ZrNbSi₂ (space group Pmm2), on the lattice of TiNbSi2 | PW91 | density of states within about 0.2 eV of the Fermi energy 0.517 states/eV per atom | ⟨vF⟩ 5.444 10⁵ m/s
WMoSe4 (space group Pmma), +3% biaxial strain in the (100) plane | GW (G₀W₀@PBEsol) | calculated VBM–CBM gap 1.1 eV; vs lab value: Mo0.5W0.5Se2 (monolayer, P63/mmc): optical gap = 1.57 eV (monolayer, 300 K, photoluminescence)
In₄Sb₃P (space group P4̄3m) | GGA-PBEsol | Voigt–Reuss–Hill shear modulus 22.24 GPa | E_VRH 57.70 GPa | c11 67.65 GPa | c12 37.29 GPa | c44 28.73 GPa | isotropic Poisson ratio (VRH) 0.297
ScAl3O6 (space group P-3m1) | TPSS | calculated minimum direct band gap 4.201 eV
Ta4WVC6 (space group P3m1) | GGA-PBE | lattice constant a 3.128 Å | unit-cell edge length c 15.20 Å | mass density 13.28 g/cm3 | average distance from each atom to its closest neighbor 2.194 Å | shortest center-to-vertex distance in the V coordination polyhedron 2.143 Å | longest V bond length in the first coordination shell 2.160 Å
WMo₃N₄ (space group P3̄m1) | DFT-LDA | formation energy -0.8 eV atom⁻¹
SbGaP₂ (space group Pmmn) | LAK | calculated VBM–CBM gap 0.0 eV
Hg₂SSe (space group Cm) | PET-OMat-S (machine-learned potential) | cell volume per atom 29 Å3/atom